CsAgRuCl$_{6}$ in #5 / r2SCAN+rVV10 shifted to the HSE06 gap / RI at 589 nm 1.19
ScPu$_{2}$Br$_{6}$ in #12 / r2SCAN+rVV10 shifted to the HSE06 gap / RI at 589 nm 1.35
Ca$_{2}$SnSe$_{3}$ in #71 / r2SCAN+rVV10 shifted to the HSE06 gap / RI at 589 nm 3.20
C$_{8}$H$_{12}$N$_{6}$O$_{6}$ in #14 / r2SCAN+rVV10 shifted to the HSE06 gap / RI at 589 nm 4.66
C$_{16}$H$_{8}$Cl$_{2}$Cu$_{2}$N$_{4}$O$_{2}$ in #2 / r2SCAN+rVV10 shifted to the HSE06 gap / RI at 589 nm 1.73
Ba$_{2}$Ag(BO$_{3}$)$_{2}$ in #12 / r2SCAN shifted to the HSE06 gap / RI at 589 nm 3.16
K3Sr(PO4)2 in C2/m / r2SCAN shifted to the HSE06 gap / RI at 589 nm 1.38
K$_{8}$Br$_{4}$Cl$_{3}$ in #12 / r2SCAN+rVV10 shifted to the HSE06 gap / n (λ = 589 nm, E at 5° to a) 2.08 / RI at 589 nm (along b) 2.31 / index of refraction at 589 nm almost perpendicular to the ab-plane 2.39
CeVBr$_{6}$ in #12 / r2SCAN+U+rVV10 shifted to the HSE06 gap / RI at 589 nm 1.66
Sr$_{3}$Mn$_{2}$PuO$_{9}$ in #12 / r2SCAN+U shifted to the HSE06 gap / RI at 589 nm 2.16
AcFeIO$_{6}$ in #149 / r2SCAN shifted to the HSE06 gap / RI at 589 nm 1.02
Ti$_{2}$TaO$_{6}$ in #102 / r2SCAN+U shifted to the HSE06 gap / ordinary refractive index at 589 nm 2.72 / n$_{c}$(589 nm) 2.68
AgRhF$_{6}$ in #14 / r2SCAN shifted to the HSE06 gap / RI at 589 nm 1.47
CeBr$_{3}$ in #63 / r2SCAN+rVV10 shifted to the HSE06 gap / refractive index n$_{a}$ at 589 nm 1.97 / RI at 589 nm (along b) 1.89 / n$_{c}$(589 nm) 1.95 [measured: CeBr3 (P63/m): refractive index = 2.17 (at 532 nm, Pfund's method), refractive index = 1.9 (at 370 nm, at emission peak wavelength)]
C$_{32}$H$_{16}$Cl$_{2}$GeN$_{8}$ in #2 / r2SCAN+rVV10 shifted to the HSE06 gap / RI at 589 nm 0.77
CeAcPa$_{2}$O$_{8}$ in #119 / r2SCAN shifted to the HSE06 gap / ordinary refractive index at 589 nm 1.91 / n$_{c}$(589 nm) 1.51